Crystal; Symmetry; Case; measured; Theory; Remark; Result
ordered Ge₀.₇₅Si₀.₂₅Te; Pmn2₁; -; -; HSE06 hybrid DFT; -; calculated band gap E_g 0.48 eV
Mg₂HgS₃; Fdd2; -; -; HSE06 hybrid DFT; -; formation energy from the elements -1.13 eV/atom
Cs15KTa8I48; F-43m; -; -; r²SCAN+rVV10; -; "maximum atomic magnetic moment μ_max 0.69 Bohr magnetons; volume magnetization μ_0M 0.03 T; lowest energy among non-FM spin configurations, referenced to FM 3 meV per magnetic atom"
ScPd₅Sn; P4/mmm; -; -; r2SCAN meta-GGA; -; V/N 17.1 Å³ per atom
MgHf(SO₄)₃(022̄1) surface; R3c; -; -; r2SCAN meta-GGA; -; surface formation energy 0.87 J/m^2
CdAs2; I4122; (110) surface; -; HSE06, as a correction to r²SCAN+rVV10; about 0.7 eV more on a face of like energy; "IP (HSE06) 4.51 eV; electron affinity χ calculated with HSE06 3.58 eV"
PtCu₃; Pm3̄m; -; -; r2SCAN meta-GGA; -; bulk modulus K 190 GPa
AgHg2AlSe4; I-42m; interstitial Zn; -; the study of a defect (r²SCAN+rVV10, against HSE06's band edges); -; "ΔH_f of the defect at E_F = E_VBM + E_g/2 in its most favorable growth limit 0.58 eV; interstitial E_f at E_F = E_g/2 (elemental chemical potential) -0.58 eV"
Tl₂MgSnS₄(100) surface; I4̄2m; -; -; r2SCAN meta-GGA; -; surface formation energy 0.22 J/m^2
La₂₄Ti₇SbO₄₈; Cm; -; -; HSE06 hybrid DFT; -; calculated band gap E_g 1.71 eV
CuPt-ordered Ga2AsP; R3m; -; -; r2SCAN meta-GGA; -; V/N 21.5 Å³ per atom
CuGa7Si8O28; P1; -; -; r2SCAN meta-GGA; -; magnetic moment 0.00 μB/atom
La₄ZnTe₃(100) surface; Pm3̄m; slab: large; -; BEEF-vdW, on RPBE's structures; -; "H adsorption energy (BEEF-vdW) -0.53 eV; S adsorption energy (BEEF-vdW) -2.68 eV; E_ads(H) − E_ads(S) (BEEF-vdW) 2.14 eV"
PtAg₅; C2/m; -; -; r2SCAN meta-GGA; -; magnetic moment 0.00 μB/atom
Al7TiW12O48; P1; -; -; r2SCAN meta-GGA; -; V/N 15.6 Å³ per atom
LaMgGa4; P6/mmm; -; -; r2SCAN meta-GGA; -; V/N 20.4 Å³ per atom
YZr₄N₅; R3̄m; -; -; r2SCAN meta-GGA; -; bulk modulus K 243 GPa
tetragonal SiS2; I-42d; -; volume 21.34 Å³/atom (diffraction); r²SCAN+rVV10; -; V/N 21.7 Å³ per atom
rammelsbergite (NiAs₂); -; -; -; r2SCAN meta-GGA; -; magnetic moment 0.00 μB/atom
CuTa3O8; C2/m; (010) surface; -; HSE06, as a correction to r²SCAN+rVV10; a learned potential puts a cut that couldn't be used 0.22 J/m² lower; "IP (HSE06) 7.58 eV; electron affinity χ of the lowest-energy surface calculated with HSE06 5.03 eV"
NbAu2; P6/mmm; (10-12) surface; -; r2SCAN meta-GGA; -; surface formation energy 1.66 J/m^2
Pt3Bi4Te2; P31m; -; -; DFT (PBEsol); -; calculated band gap E_g 0.00 eV
double perovskite Ba₂ScSbO₆; -; -; -; r²SCAN+rVV10; -; magnetic moment 0.00 μB/atom
CaHf(BO₃)₂; R3̄; -; -; HSE06 hybrid DFT; -; calculated minimum direct band gap 7.00 eV
CdIn₄As₄S; R3m; -; -; r²SCAN+rVV10; -; V/N 27.6 Å³ per atom
Cu2Ta4O11; C2/c; -; -; r2SCAN meta-GGA; -; bulk modulus K 195 GPa
Sc₂AlN; C2/c; -; -; r2SCAN meta-GGA; -; "elongation of the equilibrium crystal shape 1.23; equilibrium crystal shape (ECS) flatness 1.056; fractional area of the dominant set of symmetry-equivalent faces on the Wulff polyhedron 34 %; mean surface energy of the equilibrium morphology 1.50 J/m^2; formation energy of a 5 nm nanoparticle -1.048 eV/atom; equilibrium crystal shape (ECS) sphericity Ψ 0.93"
LaIn₄(105) surface; Imma; -; -; r2SCAN meta-GGA; -; surface formation energy 0.67 J/m^2
CuPtSbS₂; Cmc2₁; -; -; r2SCAN meta-GGA; -; "crystal density 7.71 g cm⁻³; formation energy ΔE_cp relative to the most competing phases -24 meV per atom; cohesive energy per atom 4.06 eV/atom"
Gd₃AlTa₁₂O₃₆(100) surface; Cm; -; -; r2SCAN meta-GGA; -; surface formation energy 1.03 J/m^2
HgIn₂Te(101̄4) surface; R3̄m; -; -; r²SCAN+rVV10; -; electron work function 4.16 eV
Ti3ReRh2; P4/mmm; -; -; r2SCAN meta-GGA; -; "modulus of rigidity 83 GPa; Young's modulus of elasticity 220 GPa"